We ran WC on wurtzite BP (space group P63mc) (+0.75% biaxial strain in the (11-20) plane) and found that its volume is 12.0 A^3/atom. In the lab, unstrained BP (F-43m) shows a volume of 11.68 Å³/atom (diffraction).